DFT results

MS0 run on trigonal Mn3Si2Te6 (P-31c) (remark: not the ground state) finished: maximum spin magnetic moment on a single atom = 4.473 μB [experimental value: ordered moment = 4.2 μB (single crystal, for Mn, 4 K, single-crystal neutron diffraction)]
PBEsol run on tetragonal ScHfCoZn intermetallic (P4mm), spins alternating (110) planes (remark: doubtful) finished: magnetic moment = 0.00 Bohr magnetons per atom
r²SCAN run on tetragonal InCuGa2Te4 (indium copper gallium telluride) (I-42m) finished: density ρ = 5.467 g/cm^3, avg. NN distance r_NN = 2.676 Å, lattice parameter a = 6.660 Å, c = 11.34 Å, In-site bond length averaged over the 4 nearest neighbours = 2.924 Å
SOGGA run on rhombohedral In4Al3P6Sb (R3m) finished: calculated smallest valence-to-conduction band gap at the same k-point = 0.400 eV
evGW@r2SCAN run on NbVO5 (P4/nmm), -1% uniaxial strain along [001] finished: calculated energy band gap = 4.01 eV
PET-OMAD-S (machine-learned potential) run on rhombohedral GeSnSTe (R3m), +1.8% shear strain between [11-20] and [0001] finished: energy difference ΔE with respect to the unstrained lattice = 0.806 meV per atom, shear stress = 0.579 GPa
PET-MAD-S 1.6 (machine-learned potential) run on trigonal BaSrAg2Sb2 (barium strontium silver antimonide) (P-3m1) finished: ΔH_f = -0.92 eV/atom
HSEsol run on trigonal SrCd5P4 (strontium cadmium phosphide) (P-3m1) finished: calculated smallest valence-to-conduction band gap at the same k-point = 0.865 eV